DFT results

trigonal CdP2S2Ta3 in No. 164
functional: r²SCAN
volume per atom: 18.2 A^3/atom

monoclinic Ag8CuF48V7 in No. 12
functional: r²SCAN
volume per atom: 14.8 A^3/atom

orthorhombic AlIn3O6 in No. 62
functional: r²SCAN
volume per atom: 12.7 A^3/atom

rhombohedral O14S2Sb2Se in No. 148
functional: r2SCAN+rVV10
volume per atom: 11.5 A^3/atom

orthorhombic Fe4Lu3Si8Tb in No. 25
functional: r²SCAN
volume per atom: 16.2 A^3/atom

mullite-type Bi2Ga4O9
functional: r2SCAN+rVV10
volume per atom: 12.8 A^3/atom
measured: volume = 12.96 Å³/atom (diffraction)

CsY3Ru8Ge4Si2As2 in P4/mmm
functional: r²SCAN
volume per atom: 19.2 A^3/atom

breithauptite (nickel antimonide) in No. 194
functional: GGA-PBEsol
volume per atom: 16.8 A^3/atom
measured: volume = 17.28 Å³/atom (diffraction)

triclinic Al5Er6MnO18 in No. 2
functional: r²SCAN
volume per atom: 10.2 A^3/atom

orthorhombic tin(II) sulfide (SnS) in No. 62
functional: HSE06+D3
volume per atom: 23.1 A^3/atom
measured: volume = 24.19 Å³/atom (diffraction)

YScS3 in Fddd
functional: r²SCAN
volume per atom: 23.4 A^3/atom

orthorhombic PdPtSb2Se2 in No. 29
functional: r2SCAN+rVV10
volume per atom: 21.5 A^3/atom

Ag3ReO4Te in P212121
functional: r²SCAN
volume per atom: 22.5 A^3/atom

BaMoF6 in P-1
functional: r²SCAN
volume per atom: 14.5 A^3/atom

tetragonal B2Co4ILa3Si2 in No. 119
functional: r²SCAN
volume per atom: 18.7 A^3/atom

rhombohedral AlO3Sb in No. 148
functional: vdW-DF3-opt2
volume per atom: 14.2 A^3/atom

monoclinic AlCuSTe in No. 9
functional: B3LYP
volume per atom: 23.8 A^3/atom

CoTaTe2 in Pmna
functional: r2SCAN+rVV10
volume per atom: 22.6 A^3/atom
measured: CoTaTe2 (P21/c): volume = 22.21 Å³/atom (298 K, diffraction)

ScHfRe3Al in P63mc
functional: GGA-PBEsol
volume per atom: 16.6 A^3/atom

Al2Rh4O9 in P-3c1
functional: HSE
volume per atom: 9.8 A^3/atom

monoclinic CdMg11O24Zn12 in No. 6
functional: r2SCAN+rVV10
volume per atom: 11.9 A^3/atom

cubic Ag8Bi7Br48Cs16Tl in No. 225
functional: HSEsol
volume per atom: 34.9 A^3/atom

orthorhombic CoMnO4 in No. 26
functional: r2SCAN+U+rVV10
volume per atom: 10.2 A^3/atom

triclinic Ag14Cd6GdInSe14Sn6Te14 in No. 1
functional: r2SCAN+rVV10
volume per atom: 30.1 A^3/atom

triclinic Al2CuF8H7N2 in No. 1
functional: r²SCAN
volume per atom: 9.1 A^3/atom

cubic BNi6Sc2 in No. 225
functional: r²SCAN
volume per atom: 11.8 A^3/atom

PtBe in P4/mmm
functional: r²SCAN
volume per atom: 11.4 A^3/atom

trigonal C2Hf6N6Ti3 in No. 162
functional: r²SCAN
volume per atom: 11.8 A^3/atom

orthorhombic CdCsLaTe3 in No. 63
functional: r²SCAN
volume per atom: 41.0 A^3/atom
measured: volume = 39.28 Å³/atom (293 K, diffraction)

trigonal thorium oxydifluoride (ThOF2) in No. 165
functional: r2SCAN+rVV10
volume per atom: 12.9 A^3/atom

Ru9Rh6PdAu8 in P-62m
functional: r²SCAN
volume per atom: 14.9 A^3/atom

trigonal CdO6Sb2 in No. 149
functional: r²SCAN
volume per atom: 12.6 A^3/atom